Compound & Space group & Case & Method & Remark & Result & experimental value \\
\hline
Y₂CdZrO₆ & P2₁/c, No. 14 & -3% uniaxial deformation along [100] & DFT (PBE) & - & maximum first-shell Cd–neighbour separation r_max 2.217 angstrom; mean transverse strain ε_trans 0.729 % & - \\
antimony telluride & - & freestanding sheet, under an in-plane biaxial strain of -2% & r2SCAN meta-GGA & without LO-TO splitting & highest optical phonon frequency at Γ 183 cm^-1 & - \\
lanthanum monosilicide & Cmcm, No. 63 & - & PET-OMat-S (machine-learned potential) & - & mean atomic volume 25.8 Å³ per atom & LaSi (Pnma): volume = 25.16 Å³/atom (diffraction) \\
2H-tin disulfide & P3̄m1, No. 164 & -1% uniaxial deformation along [112̄0] & PBE+D3(BJ) & - & mean atomic volume 22.5 Å³ per atom & - \\
CSiO₄ & P321, No. 150 & - & r2SCAN meta-GGA & - & mean atomic volume 11.3 Å³ per atom & - \\
GeSiCSn & Cm, No. 8 & (001)-plane biaxial strain: +0.75% & r2SCAN meta-GGA & - & D(E) averaged from about 0.2 eV below to about 0.2 eV above EF 0.258 states/eV per atom; energy difference ΔE with respect to the unstrained lattice 0.746 meV/atom; mean in-plane normal stress in the tension-positive convention 1.029 GPa & - \\
HfNbN₂ & C2/m, No. 12 & - & DFT (PBEsol) & - & mean atomic volume 11.0 Å³ per atom & - \\
MgSr₂TeO₆ & P4/mmm, No. 123 & at 6 GPa & DFT (PBEsol) & - & mean atomic volume 12.3 Å³ per atom & - \\
ordered W₀.₅Mo₀.₅O₃ & P2₁, No. 4 & (001)-plane biaxial strain: -2% & r2SCAN meta-GGA & - & mean atomic volume 13.8 Å³ per atom & - \\
ScPtSb & F4̄3m, No. 216 & keeping the ScNiSb lattice & DFT (PBEsol) & - & softest optical mode frequency at q = 0 (negative if unstable) 206.7 cm^-1 & - \\
Ru₂Ir₂Co & R3m, No. 160 & - & PET-OMat-S (machine-learned potential) & - & softest optical mode frequency at q = 0 (negative if unstable) 76.31 cm^-1 & - \\
ZrTe2 & P-3m1 & - & r²SCAN+rVV10 & - & D(E) averaged from about 0.2 eV below to about 0.2 eV above EF 0.208 states/eV per atom; average band velocity magnitude at EF 4.003 10⁵ m/s & - \\
Pt₂HgTe₃ & P3̄m1, No. 164 & - & r2SCAN meta-GGA & - & lattice constant a 7.956 angstrom; c-axis length 5.564 angstrom; density ρ 10.60 g/cc; nearest-neighbor distance averaged over all atoms 2.681 angstrom; shortest center-to-vertex distance in the Pt coordination polyhedron 2.630 angstrom; maximum first-shell Pt–neighbour separation r_max 2.894 angstrom & - \\
dolomite-type MgB₂SnO₆ & - & - & HSEsol & - & calculated direct band gap 5.387 eV & - \\
SnCuPF & P4/mmm, No. 123 & - & WC & - & B0 79 GPa & - \\
GeSi₂N₄ & Cc, No. 9 & (001)-plane biaxial strain: -2% & PBE+D3 & - & calculated VBM–CBM gap 3.46 eV & - \\
CoVNb₂O₈ & Cmm2, No. 35 & - & PBE+U & - & calculated gap between occupied and unoccupied bands at the sampled k-points (may overestimate the band gap, reported as 0 below 0.1 eV) 1.22 eV & - \\
cadmium iodide & - & freestanding sheet, under an in-plane biaxial strain of +2% & DFT (PBEsol) & - & nearest-neighbor distance averaged over all atoms 2.991 angstrom; z_max − z_min of the atomic positions 3.333 angstrom; shortest center-to-vertex distance in the Cd coordination polyhedron 2.991 angstrom; maximum first-shell Cd–neighbour separation r_max 2.991 angstrom & - \\
Ba2RuNbO6 & P4/mmm & - & HSE06 hybrid DFT & - & calculated VBM–CBM gap 0.00 eV & - \\
GeSi₃C₃Sn & Pm, No. 6 & +1.5% [001] uniaxial strain, lateral dimensions fixed & TPSS & - & D(E) averaged from about 0.4 eV below to about 0.4 eV above EF 0.091 states/eV per atom & - \\
Rb₄GaVF₁₂ & P3̄m1, No. 164 & +3% [0001] uniaxial strain, lateral dimensions fixed & DFT (PBEsol) & - & static dielectric constant κ 7.5 & - \\
ZrSnPtSe6 & R3 & - & HSE06@PBE & - & calculated direct band gap 1.691 eV & - \\
HfTaCrN₃ & Imm2, No. 44 & - & DFT (PBE) & - & net magnetic moment μ 0.34 μB/atom & - \\
ordered Ta₀.₂₅Nb₀.₇₅N & P3m1, No. 156 & - & PET-OMAD-S (machine-learned potential) & without LO-TO splitting & highest optical phonon frequency at Γ 581 cm^-1 & - \\